Benchmark for PaO (Fm-3m)

Density: calculated: r²SCAN 13.78 g/cm³ | experiment: 13.4 g/cm³ (B1); 13.439 g/cm³ (fcc)
Volume: calculated: r²SCAN 14.89 Å³/atom | experiment: 15.26 Å³/atom (diffraction); 14.91 Å³/atom (diffraction)